DFT results

Formula; Space group; Case; Method; Remark; Result; experiment
Ni2MgO5; Cmcm, orthorhombic; no spin; GAM; doubtful: it includes the strain energy of another functional's geometry; relative energy E_rel (FM-initialized state taken as zero) 149.9 meV per Ni atom; -
PbZrBaO5; C2/c, monoclinic; -; DFT-HSE06; -; theoretical smallest direct gap 2.788 eV; -
FeRbO6I; P312, trigonal; at 5 GPa; HLE17; -; maximum local spin moment 1.962 Bohr magnetons; -
Mn4MoTi; F-43m, cubic; -0.8% biaxial strain in the (001) plane; MACE-MPA-0 (machine-learned potential); -; atomic volume 13 Å³ per atom; -
C5H5ClIN; P21/m; -2.25% uniaxial strain along [001], other dimensions held; rVV10; -; effective mass of electrons 2.07 m0; -
LiCuSe; P63/mmc; -; DFT-HSE06; doubtful: it includes the strain energy of another functional's geometry; E_form -0.8 eV per atom; -
Ag2Li7; P-31m, trigonal; -; MS2; -; theoretical energy gap 0.0 eV; -
tetragonal scheelite BiVO4; I41/a; +0.8% biaxial strain in the (001) plane; DSH; -; theoretical smallest direct gap 4.144 eV; -
In2CoNi2Pd; Cmmm, orthorhombic; -; PET-OMat-S (machine-learned potential); -; atomic volume 17 Å³ per atom; -
SnSi3O8; C2, monoclinic; -; PBE0; -; theoretical smallest direct gap 6.479 eV; -
Ga2TeSe; P63mc, hexagonal; -; GW (G0W0 from PBEsol); -; theoretical smallest direct gap 1.053 eV; GaTe0.5Se0.5 (alloy, monoclinic, C2/m): band gap 1.8 eV (nanostructure, photoluminescence)
SnLi8SiO8; Amm2, orthorhombic; -; evGW0@PBEsol; -; theoretical energy gap 6.5 eV; -
In3AlN3As; P3m1; on the lattice of In3AlN3P; DFT-r2SCAN; -; density of states N(E) averaged over approximately E_F ± 0.2 eV 0.129 states/eV per atom; -
FeMnTi2; P4/mmm, tetragonal; P4/mmm order with 33% unlike pairs; DFT-r2SCAN; doubtful; atomic volume 13 Å³ per atom; -
Zn3Ir4Si; I4/mmm, tetragonal; -; DFT-HSE06; -; compression modulus 248 GPa; -
AlAgMg2Te4; I-42m, tetragonal; -1% biaxial strain in the (100) plane; PET-OMAD-S (machine-learned potential); -; "elastic strain energy 0.801 meV atom⁻¹; mean in-plane stress σ_∥ (positive = tensile) -0.421 GPa"; -
ScInNa2Se4; I-4, tetragonal; -; DFT-PBEsol; -; "elastic stiffness coefficient c11 48.61 GPa; elastic stiffness coefficient c12 25.59 GPa; elastic stiffness coefficient c13 23.11 GPa; elastic stiffness coefficient c33 16.91 GPa; elastic stiffness coefficient c44 8.26 GPa"; -
double perovskite PtCoLa2O6; -; no spin; DFT-HSE06; -; theoretical energy gap 0.0 eV; -
Pt2YGe2; P4/nmm, tetragonal; -; DFT-r2SCAN; -; density of states N(E) averaged over approximately E_F ± 0.2 eV 0.521 states/eV per atom; -
PtRhV4; F-43m, cubic; +2.4% biaxial strain in the (001) plane; PET-OMAD-S (machine-learned potential); -; "elastic strain energy 14.29 meV atom⁻¹; mean in-plane stress σ_∥ (positive = tensile) 7.038 GPa"; -
Cu3BeO4; P-43m, cubic; -; SevenNet-0 (machine-learned potential); -; E_form -1.0 eV per atom; -
RbIBr2; R-3m, rhombohedral; +2.4% uniaxial strain along [0001], other dimensions held; GLLB-SC; -; effective mass of electrons 1.01 m0; -
Ag4Au3Sr2; Fmmm, orthorhombic; +1.5% uniaxial strain along [001]; DFT-r2SCAN; -; "density of states N(E) averaged over approximately E_F ± 0.2 eV 0.334 states/eV per atom; elastic strain energy 1.268 meV atom⁻¹; uniaxial stress (tension positive) 1.118 GPa"; -
Al3Sc9O2; P-3m1, trigonal; -; DFT-PBEsol; doubtful: the average over energy may be far from the value at the Fermi level itself, and can even change the other way; density of states N(E) averaged over approximately E_F ± 0.4 eV 0.845 states/eV per atom; -